DFT results

B2 TiCo (Pm-3m) / vdW-DF3-opt2 / a: 2.955 Å; vs observed: a = 2.994 Å (cubic)
MgCu2 (Fd-3m) / r²SCAN-L / formation energy from the elements: -0.1 eV/atom; vs observed: formation enthalpy = -33.9 kJ/mol, or -0.117 eV/atom (MgCu2 type (C15), 298 K)
Ba5In4Te4S7 (Imm2) / r2SCAN / average volume per atom: 33 Å³/atom; vs observed: volume = 31.43 Å³/atom (293 K, diffraction)
perovskite barium zirconium sulfide (Pnma) / B3LYP / theoretical E<sub>gap</sub>: 2.3 eV; vs observed: band gap = 1.73 eV (perovskite, direct, UV-Vis and photoluminescence)
alpha-bismuth oxide (P2<sub>1</sub>/c) / revPBE / longitudinal acoustic velocity (v<sub>L</sub>): 2.57 km s⁻¹ / transverse sound velocity: 1.60 km s⁻¹ / Debye temperature T<sub>D</sub>: 193 K; vs observed: Debye temperature = 316 K (α)
In<sub>2</sub>Eu<sub>3</sub>P<sub>4</sub> (Pnnm) / PBE+D3 / average volume per atom: 24 Å³/atom; vs observed: volume = 25.59 Å³/atom (90 K, diffraction)
molybdenum pentafluoride (C2/m) / PBE (remark: it relaxed far from the starting structure) / average volume per atom: 20 Å³/atom; vs observed: volume = 14.65 Å³/atom (diffraction)
hcp Tm (P63/mmc) / BEEF-vdW / C<sub>33</sub>: 94.6 GPa / C<sub>44</sub>: 29.9 GPa / C<sub>66</sub>: 30.4 GPa; vs observed: C33 = 81.5 GPa (ultrasonic velocities at room temperature), C44 = 28.2 GPa (ultrasonic velocities at room temperature)